| compound | space group | system | theory | remark | result | experiment |
|---|---|---|---|---|---|---|
| B31 NiSi | - | -3% (001) biaxial strain, out-of-plane dimension fixed | GGA-PBE | - | density of states within about 0.2 eV of the Fermi level 0.283 states/eV per atom; mean in-plane stress, positive in tension -14.24 GPa | - |
| PtIrTi2Si4 | Pm, no. 6 | +3% (100) biaxial strain, out-of-plane dimension fixed | GGA-PBE | - | density of states within about 0.2 eV of the Fermi level 0.480 states/eV per atom | - |
| CePdGa6 | P4/mmm | -3% biaxial strain in the (100) plane, other dimensions held | GGA-PBEsol | doubtful: the average over energy may be far from the value at the Fermi level itself, and can even change the other way | density of states within about 0.2 eV of the Fermi level 0.714 states/eV per atom | - |
| PtNi | R-3m, no. 166 | - | GGA-PBE | - | density of states within about 0.2 eV of the Fermi level 1.518 states/eV per atom; mean Fermi velocity 3.022 10⁵ m/s; spin polarisation near the Fermi level -60.08 %; largest spin moment on one atom 0.791 μB; Drude plasma energy (mean over directions) 6.562 eV; Drude plasma energy (in the basal plane) 7.010 eV | Ni0.5Pt0.5 (alloy, Fm-3m): ordered moment 0.28 μB (for Ni, magnetic diffuse neutron scattering) |